DFT results

Calculations on Nb2Cd3P4 (P-43m, cubic) with DFT (LDA) (remark: doubtful: it includes the strain energy of another functional's geometry) yield a ΔHf of -0.01 eV atom⁻¹.

With DFT (LDA), we obtain for NbAs (niobium arsenide) (I4_1md, tetragonal) (under biaxial strain of -2% in the (110) plane) a theoretical band gap of 0.00 eV. When unstrained NbAs (I41md) is measured, the band gap is 0 eV (a metal, no gap).

With PET-MAD-S 1.6+D3(BJ) (machine-learned potential), we obtain for ordered Sc0.5Al0.5N (I-42d, tetragonal) a ΔE relative to P-6m2 of -16.74 meV per atom.

Calculations on LiH (Fm-3m) with DFT-PBEsol (remark: without LO-TO splitting) yield a maximum zone-center phonon frequency (no LO-TO splitting) of 622 cm⁻¹. Experiment gives LiH (Fm-3m) a highest zone-centre phonon of 592 cm⁻¹ (zone-centre TO phonon).

Calculations on B2 NbRu (Pm-3m) with DFT-PBE (remark: doubtful: the cell is unstable against strain in DFT) yield an elastic stiffness constant C11 of 138.1 GPa, an elastic stiffness constant C12 of 281.7 GPa and an elastic stiffness constant C44 of 70.51 GPa.

Calculations on SiCl3 (C2/m, monoclinic) with DFT (LDA) yield a theoretical band gap of 4.69 eV.

With DFT-PBEsol, we obtain for LiVF3 (P6_3/mmc, hexagonal) (remark: not the ground state) a largest atomic spin magnetic moment of 2.190 Bohr magnetons.

Calculations on a sheet of ZnIn2S4 (zinc indium sulfide) with PW91 yield a theoretical band gap of 0.00 eV.

With rev-vdW-DF2, we obtain for PdAuBi8 (C222, orthorhombic) ((100) biaxial strain, ε∥ = -3%, ε⊥ = 0) a density of states N(E) averaged over approximately EF ± 0.2 eV of 0.562 states/eV per atom.

Calculations on HfTaSi4 (P2/c, monoclinic) with DFT-PBEsol yield a density of 8.714 g/cc, an average nearest-neighbor distance of 2.561 angstrom, a unit cell dimension a of 4.865 angstrom, a cell parameter along the b axis of 8.716 angstrom, a unit-cell parameter c of 4.873 angstrom and a lattice angle β of the conventional cell of 119.5 °.

Calculations on β-quartz silica (under biaxial strain of +1% in the (0001) plane) with GLLB-SC yield an effective mass of electrons of 0.56 m_e. Experimentally, SiO2 (amorphous) has an electron mass of 0.5 m_e (film, tunnelling effective mass, thermally grown thin oxide, Fowler-Nordheim tunnelling).

Calculations on Fe3Ni3Se8 (C2/m) (-4.5% biaxial strain in the (001) plane) with DFT (LDA) yield a unit cell dimension a of 11.01 angstrom, a cell parameter along the b axis of 3.359 angstrom, a unit-cell parameter c of 12.09 angstrom, a density of 8.033 g/cc, an average nearest-neighbor distance of 2.287 angstrom and a d_min(Se–first shell) of 2.264 angstrom.

Calculations on PtCuAl2 (P2/m, monoclinic) with MACE-MPA-0 (machine-learned potential) yield a Voigt–Reuss–Hill shear modulus of 53.96 GPa, a Hill Young's modulus EH of 144.5 GPa, a Hill-averaged Poisson ratio of 0.339, an aggregate compressional wave velocity VP of 4.939 km/s, a S-wave velocity of the polycrystalline material of 2.437 km/s and a Debye temperature ΘD from the average sound velocity of 335.7 K.

With DFT-PBEsol, we obtain for TiHf2NbO8 (Cmm2, orthorhombic) a magnetic moment of 0.08 μB per atom.

With rev-vdW-DF2, we obtain for Sn4PtTe10 (P-3m1, trigonal) (at 4 GPa) a ΔV/V0 of -6.332 %.

With DFT-PBE, we obtain for a sheet of MgPbO2 a minimum optical phonon frequency ω_min at the Γ point (imaginary modes negative) of 176.2 cm⁻¹.

Calculations on KAgH2O2 (Pm, monoclinic) with PBE+D3(BJ) (remark: doubtful: it relaxed to a cell whose proportions differ from the given one's by over 8%) yield a direction-averaged hole mass mh (harmonic mean) of 3.017 m_e.

Calculations on a sheet of InAlSTe2 with PW91 (remark: doubtful) yield a work function of 5.43 eV.

With DFT-r2SCAN, we obtain for Cu4In3Sn (Pmm2) (-1.2% uniaxial strain along [001]) a theoretical band gap of 0.00 eV.

With DFT-r2SCAN, we obtain for C40 TaSi2 (P6222) a density of states N(E) averaged over approximately EF ± 0.2 eV of 0.339 states/eV per atom.

Calculations on HfSiC2 (P6_3mc, hexagonal) ((10-10) biaxial strain, ε∥ = +1.5%, ε⊥ = 0) with DFT-PBEsol (remark: doubtful) yield a ⟨ε∞⟩ of 12.79 and a polarization-averaged long-wavelength refractive index of 3.576.

Calculations on LaTeCl (P4/nmm, tetragonal) with PBEsol+D3 yield a theoretical band gap of 0.45 eV.

With PET-OMAD-S (machine-learned potential), we obtain for NiTa2 (Fm-3m, cubic) (uniaxial [001] strain of +1.6%) an energy relative to the unstrained structure of 0.722 meV per atom and a uniaxial stress (tension positive) of 0.881 GPa.

With DFT (LDA), we obtain for VFeCoGe (F-43m, cubic) (uniaxial [111] strain of -0.75%) a theoretical band gap of 0.00 eV.

With PBE+D3(BJ), we obtain for KAsO3 (Fd-3m) (at 4 GPa) a density of states N(E) averaged over approximately EF ± 0.4 eV of 0.042 states/eV per atom.

Calculations on ordered Ta0.375Nb0.625N (Imm2, orthorhombic) with DFT-PBE yield an atomic volume of 10.7 Å³ per atom.

With DFT (LDA), we obtain for M'-type yttrium tantalate (under biaxial strain of +1.5% in the (100) plane) an atomic volume of 12.0 Å³ per atom. Experiment gives unstrained YTaO4 (P2/c) a volume of 12.21 Å³/atom (diffraction).

With DFT (LDA), we obtain for SMoO6 (P42_12, tetragonal) a minimum optical phonon frequency ω_min at the Γ point (imaginary modes negative) of -481.6 cm⁻¹.

With DFT-PBEsol, we obtain for CdSiAs2 (cadmium silicon arsenide) (R3m, rhombohedral) (under biaxial strain of -2.4% in the (0001) plane) an atomic volume of 23.7 Å³ per atom.

With DFT-r2SCAN, we obtain for 2H-CuScO2 (P63/mmc) a Voigt–Reuss–Hill shear modulus of 49.22 GPa, a Hill Young's modulus EH of 133.1 GPa, an elastic stiffness constant C11 of 224.3 GPa, an elastic stiffness constant C12 of 72.53 GPa and an elastic stiffness constant C13 of 105.9 GPa.

Calculations on Cs2Al2SO3 (R-3m) with DFT-PBE yield a unit cell dimension a of 5.858 angstrom, a unit-cell parameter c of 17.06 angstrom, a density of 3.929 g/cc and an average nearest-neighbor distance of 2.262 angstrom.

Calculations on ordered W0.875Mo0.125 (Pm-3, cubic) with GFN1-xTB (tight binding) yield an atomic volume of 17.9 Å³ per atom.